Simulation summary

r2SCAN+rVV10 run on hexagonal KPtSb in P63/mmc finished: volume per atom = 29.5 A^3/atom
HSE06+D3 run on hexagonal ThZnAsN in P63mc finished: volume per atom = 18.4 A^3/atom
DFT-r2SCAN run on rhombohedral SrSc2Cu7 in R-3m finished: volume per atom = 18.3 A^3/atom
HSE06+D3 run on AlSbO3 in R-3 finished: volume per atom = 13.3 A^3/atom
DFT-r2SCAN run on Tl2PtF6 in P-3m1 finished: volume per atom = 16.3 A^3/atom
r2SCAN+rVV10 run on rhombohedral zirconium monofluoride in R-3m finished: volume per atom = 16.3 A^3/atom
r2SCAN+rVV10 run on tetragonal RbTlF2 in P4/nmm finished: volume per atom = 19.6 A^3/atom
DFT-r2SCAN run on KNa2AlV2O8 in P-3m1 finished: volume per atom = 12.6 A^3/atom
DFT-PBE run on tetragonal BaCo2Ge2 in I4/mmm finished: volume per atom = 19.8 A^3/atom
DFT-r2SCAN run on orthorhombic CsVO2(OH)2 in Fdd2 finished: volume per atom = 16.4 A^3/atom
r2SCAN+rVV10 run on CrVO4-type thallium(III) phosphate finished: volume per atom = 12.9 A^3/atom; vs experimental value: volume = 12.73 Å³/atom (diffraction)
DFT-r2SCAN run on VGa4 in Im-3m finished: volume per atom = 19.0 A^3/atom